First-principles data

* A15 tungsten: HSEsol+SOC density of states within about 0.2 eV of the Fermi level 0.261 states/eV per atom
* CoFeO₃ (R3c): DFT-PBEsol lowest optical phonon at the zone centre (negative if imaginary) 204.8 cm⁻¹
* Au₈MnSc₂Ti (I4/mmm): optB86b-vdW+SOC magnetic moment 0.36 μB/atom
* BiCs₂Rb (Fm-3m): PET-OMAD-S (machine-learned potential) formation energy -0.32 eV/atom
* AlAs₃In₃N (Pmm2), under 2 GPa pressure: PET-OMat-S (machine-learned potential) (remark: without LO-TO splitting) highest zone-center phonon 411 cm-1
* Ge₈PbSn₃ (P3m1), -0.75% (11-20) biaxial strain: DFT-r2SCAN energy relative to the unstrained cell 1.263 meV/atom, mean in-plane stress, positive in tension -0.996 GPa
* CHfNTi (I4₁md): r2SCAN+SOC formation energy -1.52 eV/atom
* Cl₂Cs (I4/mmm), uniaxial strain ∥ [100]: -1.5%: DFT-PBEsol calculated smallest direct gap 2.519 eV
* gallium vanadate (Cmcm): DFT-PBEsol shear modulus (Hill average) 58.41 GPa, Young's modulus (Hill average) 147.5 GPa, Poisson's ratio (Hill average) 0.263, longitudinal speed of sound in a polycrystal 6.388 km/s, transverse speed of sound in a polycrystal 3.624 km/s
* As₄MgWZn₂ (I-42m): r2SCAN+SOC volume 23.8 Å³/atom
* Cu₄Li₂Pt (I4/mmm), at the lattice parameters of PtAu₂Cu₄: vdW-DF-cx density of states within about 0.2 eV of the Fermi level 0.308 states/eV per atom
* Al₄Cu₅Hf (P4/mmm): vdW-DF2 density of states within about 0.2 eV of the Fermi level 0.417 states/eV per atom
* C₂Nb₃VZn₂ (P3m1): DFT-r2SCAN (remark: doubtful) resistivity at 300 K 80.5 μΩ cm
* AgC₂Rb (P4/mmm): DFT-r2SCAN formation energy 0.27 eV/atom
* HgSeSn (P3m1): HISS calculated band gap 0.23 eV
* Ca₂OS (R-3m): DFT-HSE06 volume 18.2 Å³/atom
* silver cyanide (P6mm): HSE06+D3 density 3.692 g/cm³, mean distance to the nearest neighbour 1.441 Å, lattice constant a 3.658 Å, lattice constant c 5.197 Å, mean distance from the Ag site to its 2 nearest neighbours 2.021 Å [observed: AgCN (R3m): density = 3950 kg/m³ (298 K)]
* CuPtSrZn (R3m), uniaxial strain ∥ [1-100]: +2.4%: PET-OMat-S (machine-learned potential) (remark: without LO-TO splitting) highest zone-center phonon 212 cm-1
* AlCaGe₂In (P3m1): DFT-PBEsol volume 22.8 Å³/atom
* ordered AgAlSe₁.₅S₀.₅ (C2): MS2 (remark: doubtful: this method may have relaxed the cell to another structure than the given one) energy of mixing from AgAlSe2 and AgAlS2 in the I-42d structure 2.291 meV/atom
* Cu₃Ti (I4/mmm), at the lattice parameters of TiAl₃: HSE12s calculated band gap 0.00 eV
* ordered KNa₀.₅Li₀.₅Te (P-4m2): PET-OMat-S (machine-learned potential) (remark: without LO-TO splitting) highest zone-center phonon 252 cm-1
* rock-salt HfC (Fm-3m): DFT-r2SCAN density of states within about 0.2 eV of the Fermi level 0.117 states/eV per atom, shear modulus (Hill average) 199.4 GPa, Young's modulus (Hill average) 473.8 GPa, elastic constant C11 536.7 GPa, elastic constant C12 111.6 GPa, elastic constant C44 191.0 GPa [observed: shear modulus = 193 GPa (B1 NaCl), Young's modulus = 480 GPa (ceramic), C11 = 500 GPa (B1 NaCl, 298 K), C12 = 114 GPa (B1 NaCl, 298 K), C44 = 180 GPa]
* Rb2AgRhH6 (P-3m1), -4.5% biaxial strain in the (0001) plane, other dimensions held: mBEEF energy relative to the unstrained cell 12.67 meV/atom, mean in-plane stress, positive in tension -2.672 GPa
* PS₃Sc₄ (Pm-3m): DFT-r2SCAN bulk modulus 106 GPa
* Sr2Li2CoO2S2 (I4/mmm), +1.5% uniaxial strain along [001]: DFT-PBEsol lowest optical phonon at the zone centre (negative if imaginary) 98.25 cm⁻¹
* Mo₄V (R-3m): DFT-PBEsol (remark: without LO-TO splitting) highest zone-center phonon 272 cm-1
* KAgPtF6 (P312): r2SCAN-L calculated band gap 2.06 eV
* SnSb2O6 (C2/c): DFT-r2SCAN (remark: doubtful: differences from other cells or methods may come from unequal k-meshes, smearings or other settings; without LO-TO splitting) highest zone-center phonon 817 cm-1
* LiAlSe2O8 (C2/m): rMS-RPBEl (remark: doubtful: it relaxed to a cell whose proportions differ from the given one's by over 8%) hole mass (harmonic mean over directions) 2.332 m_e
* InCu2Sn4 (R-3m), on the lattice of AgCu2Sn4: DFT-PBEsol lowest optical phonon at the zone centre (negative if imaginary) 61.87 cm⁻¹
* H₆RuSr₂ (Fm-3m), +2% (001) biaxial strain: r2SCAN+D3(BJ)-ATM volume 12.4 Å³/atom [observed: unstrained H6RuSr2 (Fm-3m): volume = 12.19 Å³/atom (diffraction)]